Calculated properties

Within r²SCAN+D3(BJ)-ATM, the (11$\bar{2}$0) facet of trigonal yttrium silver sulfide (YAgS$_{2}$) (P3m1, No. 156) (10.0 Å thick) is found to have an E$_{vac}$ − E$_{CBM}$ of 2.83 eV.

tetragonal V$_{2}$CoAl intermetallic (I4/mmm, No. 139) was studied in PBEsol, where its unit cell dimension a equals 4.021 Å and its length of lattice vector c equals 12.18 Å.

The (100) surface of HfZrAg (P4/nmm) (7.7 Å film) was studied in HSE12, where its density of electronic states g(E) within roughly 0.2 eV on either side of the Fermi level equals 0.456 states/eV per atom.

Within HSE06, the (110) facet of β-O$_{2}$Pt (Pnnm, No. 58) (6.4 Å thick) is found to have a computed smallest valence-to-conduction band gap at the same k-point of 0.746 eV.

Within r²SCAN+SOC, a neutral Sc vacancy (VSc) (next to 2 C and 1 O) in rhombohedral C$_{3}$OSc$_{8}$Se$_{4}$ (R$\bar{3}$m, No. 166) (32-atom host supercell, chemical potentials taken from the elemental phases) (remark: doubtful: it includes the strain energy of another functional's geometry) is found to have a defect formation energy of 3.46 eV.

Within r²SCAN+D3(BJ), an I dopant on a Se site (ISe) in hexagonal Mo$_{3}$S$_{6}$Se$_{2}$Ta (P$\bar{6}$m2, No. 187) (1 out of 8) is found to have a substitutional energy of 0.41 eV.

Within HSE06, rhombohedral LaAu$_{4}$AgGa$_{2}$ intermetallic (R$\bar{3}$m, No. 166) (remark: doubtful) is found to have a density of electronic states g(E) within roughly 0.4 eV on either side of the Fermi level of 0.304 states/eV per atom.

Within r²SCAN, the (11$\bar{2}$0) facet of trigonal sodium rhodium sulfide (NaRhS$_{2}$) (P$\bar{3}$m1, No. 164) (9.0 Å thick) is found to have an ionization energy of 4.80 eV.

The (100) surface of La5Ir2Zn5 (C2/m) (11.5 Å film) was studied in r²SCAN, where its WF equals 2.61 eV.

The (111) facet of cubic nickel arsenide (Ni$_{2}$As) (Fm$\bar{3}$m, No. 225) (6.2 Å thick) was studied in HSEsol, where its WF equals 4.60 eV.

The (110) facet of orthorhombic cobalt chromium oxide (CoCrO$_{4}$) (Cmcm, No. 63) (8.9 Å thick) was studied in r²SCAN, where its E$_{vac}$ − E$_{CBM}$ equals 4.52 eV.

Within r²SCAN+rVV10, hexagonal zirconium selenide (ZrSe$_{2}$) (P6$_{3}$mc, No. 186) is found to have a computed largest gap near E$_{F}$ of 0.745 eV and a computed energy gap between occupied and unoccupied states of 0.745 eV. In experiments on ZrSe2 (P-3m1), the band gap is 1.18 eV.